DFT results

A (0001) slab of GaRu3Y2 (R-3m) was studied in RPBE, where its DFT-RPBE adsorption energy E_ad of molecularly adsorbed N2 equals -1.20 eV.

FeAl (Imma) was studied in r²SCAN, where its cell volume per atom equals 12.8 Å3/atom. When FeAl (Pm-3m) is measured, the volume is 12.32 Å³/atom (diffraction).

Within r²SCAN, Hg7TiMg8 (P4mm) (remark: the magnetic order is undecided) is found to have a magnetic moment of 0.07 μB per atom.

BiAs3O6 (P-1) was studied in r²SCAN, where its cell volume per atom equals 16.2 Å3/atom.